r2SCAN+D3(BJ) gives ε-indium monoselenide (P-6m2, no. 187) a volume of 29.6 Å³/atom. DFT-r2SCAN gives SrRhO6I (P312) a lowest optical phonon at the zone centre (negative if imaginary) of 128.7 cm⁻¹, a mean electronic relative permittivity of 4.376, a long-wavelength refractive index (mean over directions) of 2.092 and a birefringence (extraordinary less ordinary index) of -0.496. DFT-r2SCAN gives MoRh6Ga (P4/mmm) an energy of formation of -0.33 eV/atom. DFT-PBEsol predicts that AsNO (P3_2, no. 145) has a calculated band gap of 2.09 eV. DFT-r2SCAN gives Ta2GaB (P63/mmc) a phonon-limited resistivity at 300 K of 14.8 μΩ cm. DFT-PBEsol gives Ti4Co3Cu (Pmmm) a density of states within about 0.2 eV of the Fermi level of 1.077 states/eV per atom, a spin polarisation near the Fermi level of 7.11 % and a largest spin moment on one atom of 0.364 μB. DFT-PBEsol gives Li2CdSnS4 (I-42m) (+3% biaxial strain in the (001) plane, other dimensions held) a static permittivity of 8.8. DFT (LDA) predicts that ScSbCr2O6 (R3, no. 146) (remark: not the ground state) has a net moment of 0.60 μB/atom. r2SCAN+D4+SOC gives Ag5Cu (Pmmm) an energy of formation of 0.06 eV/atom. r2SCANh predicts that MgSnN2 (I-42d) has a calculated smallest direct gap of 2.170 eV. When MgSnN2 (alloy, Fm-3m) is measured, the band gap is 2.3 eV. rVV10 predicts that HgSnSe2 (P4/mmm, no. 123) has an energy of formation of -0.27 eV/atom. rMS-RPBEl predicts that L12 Fe3Ga (Pm-3m) has a net moment of 1.78 μB/atom.